[r²SCAN+DMFT at 600 K with no U on the anions, paramagnetic, at long wavelengths] ZnCrRhO4 (P4122, no. 91), double counting: following, bands: r2scan, kelvin: 600, wavelength: 633: long-wave refractive index by DMFT = 2.40
[GGA-PBEsol] Cs3AgAl4O8 (P-1, no. 2): bulk modulus = 26 GPa
[GGA-PBEsol] K2LiAsO4 (P212121, no. 19): energy of formation = -1.8 eV/atom
[r²SCAN+rVV10] Ag2Al (Cmcm, no. 63): volume = 16 Å³/atom
[GGA-PBEsol] rock-salt tungsten carbide: density = 15.86 g/cm³, energy above competing phases = 452 meV/atom, states at Fermi level = 0.51 per eV per atom; vs experiment: WC (hexagonal, P-6m2): density = 15630 kg/m³, or 15.63 g/cm³
[r²SCANh] neodymium tantalate (Cmc21, no. 36): volume = 13 Å³/atom; vs experiment: NdTaO4 (C2/c): volume = 13.12 Å³/atom (diffraction)
[r²SCAN] Os4AlSi3(12-32) (R3, no. 146): surface energy = 2.7 J/m2
[r²SCAN] BiAlSiS4 (Ccce): density = 3.43 g/cm³, energy above competing phases = 129 meV/atom, cohesive energy = 3.91 eV/atom
[rev-vdW-DF2] Sb4Se3 (R-3m, no. 166): energy of formation = -0.2 eV/atom
[r²SCAN] Zr6NbN8 (Cm): energy of formation = -1.8 eV/atom
[r²SCAN] Pd3Zn2(311) (Cmmm, no. 65): surface energy = 1.5 J/m2
[HSE] silicon sesquioxide (P-62c, no. 190): calculated least direct gap = 5.67 eV
[r²SCAN] NaYMg2Cd4Te8 (P-3m1, no. 164): volume = 34 Å³/atom
[HSE] Cs2La2(SeO3)(TeO3)I4 (Pm, no. 6): calculated band gap = 4.3 eV
[r²SCAN+rVV10] rock-salt tin(II) telluride (Fm-3m, no. 225) (remark: only rough, in a semimetal): ratio of the second-greatest to the greatest of the three principal plasma energies = 1
[HSEsol] stannite Ag2ZnSiSe4: calculated least direct gap = 1.43 eV, density = 5.52 g/cm³, energy above competing phases = 28 meV/atom